Nb₅N₆ in P6₃/mcm, (0001) facet by DFT (r2SCAN) => work function 3.32 eV
AlV₃O₉ in C2/c by DFT (r2SCAN) => volume 14.5 Å³ per atom
sinoite (Si₂ON₂), H interstitial (Hᵢ) by r²SCAN, against HSE06's band edges => defect's donor level, below the conduction-band bottom 2.75 eV, defect's acceptor level, above the valence-band top 3.86 eV, defect's deepest level, from the nearer band edge 2.75 eV, formation energy of interstitial H⁺ at the valence-band top, from H2 gas -1.12 eV
WSi₁₅C₁₆ in I4̄3m by hybrid DFT (HSE06) => calculated band gap 0.60 eV
CaCu6O8 in Fm-3m, interstitial H by DFT (r2SCAN) => binding energy of one added H atom 0.96 eV, volume that one added H atom takes up 7.5 Å³, change of the cell's net moment with one H atom added 0.83 μB
WAl₅ in P6₃22 by DFT (r2SCAN) => calculated band gap 0.00 eV
NaCaPd₂Si in C2 by DFT (r2SCAN) => formation energy -0.62 eV per atom
ScZr₅N₆ in C2/m, (131) facet by the study of adsorption in HSE06 (starting from r²SCAN's structures) => adsorption energy of O by HSE06 -0.898 eV
Ba₁₅Zr₁₂Ti₄SnO₄₈ in R3m, (011̄2) facet by DFT (r2SCAN) => surface energy 1.06 J/m²
Cu2Ga2Te3Se in C2 by hybrid DFT (HSE06) => calculated band gap 1.28 eV
GeTe in Cmcm by r²SCAN+D4 => density 5.33 g/cm³, energy above competing phases 48 meV/atom, states at Fermi level 0.18 per eV per atom [experimental value: GeTe (R3m): density 6.2 g/cm³ (approximate)]
Ba₃SeO₆ in C2/m by r²SCAN+rVV10 => volume 15.6 Å³ per atom
high-pressure clinoenstatite (MgSiO₃) in C2/c by DFT (r2SCAN) => mean surface energy of the equilibrium shape 1.247 J/m², share of the equilibrium shape on its main form of face 42 %, flatness of the equilibrium shape 1.2, elongation of the equilibrium shape 1.24, sphericity of the equilibrium shape 0.89, formation energy of a 5 nm particle -2.954 eV per atom
GaRhF6 in R-3 by r²SCAN0 => volume 11.5 Å³ per atom
Ti₂FeRu₂Rh₃B₂ in Pbam, (120) facet by DFT (r2SCAN) => surface energy 2.67 J/m²
Ta2ZnGa2Al3 in P-4m2, (112) surface by DFT (r2SCAN) => surface energy 1.79 J/m²
CaLaCrVO6 in Pc by r²SCAN+U => net magnetic moment 0.00 μB per atom
BaCaTe₄ in P4/nbm by r²SCAN+rVV10 => bulk modulus 37 GPa
Ca₃AsP₂ in P6̄2m by r²SCAN+rVV10 => volume 24.6 Å³ per atom
MgHgZn₂Se₄ in I4̄2m by r²SCAN+rVV10 => static dielectric constant 10.7
Sc₄V₂₃PdGe₂₄ in C2, (001) facet by DFT (r2SCAN) => surface energy 1.74 J/m²
Gd₃YO₆ in Ia3̄, ion: O, by: vacancy, directions: 3 by r²SCAN (on a learned potential's structures, which DFT didn't relax again where its forces were small, with any size correction from that potential's own relaxations) (remark: here with no correction for the supercell's size) => migration barrier for O by vacancies in all three directions 0.91 eV
Y₂Se₃ in Ia3̄, carriers: holes by HSE06 with spin-orbit coupling where it matters, averaged at 300 K, over all directions => mean hole mass in HSE06 0.99 mₑ
Cu₂P₇ in C2/m by DFT (r2SCAN) => net magnetic moment 0.00 μB per atom
CuSbS3 in R-3 by hybrid DFT (HSE06) => net magnetic moment 0.00 μB per atom
Zn₃BeS₄ in I4̄2m by r²SCAN+rVV10 => density 3.85 g/cm³, cohesive energy 3.68 eV/atom
Ti₂VO₅ in C2/c, (310) facet by r²SCAN+U+rVV10 => ionization potential 4.48 eV
MgZnS₂ in I4̄2d by hybrid DFT (HSE06) => calculated least direct gap 3.95 eV
Zn7Pt(O2)8 in R-3 by DFT (r2SCAN) => formation energy -0.71 eV per atom
o-Fe₃B, (011) facet by RPBE => adsorption energy of H by RPBE -0.62 eV
Cd₂TeSe in I4̄2d by hybrid DFT (HSE06) => formation energy -0.67 eV per atom
Sr in Fm3̄m, spin-unpolarized by r²SCAN+rVV10 => volume 55.7 Å³ per atom [experimental value: Sr (Fm-3m): volume 56.32 Å³/atom (diffraction)]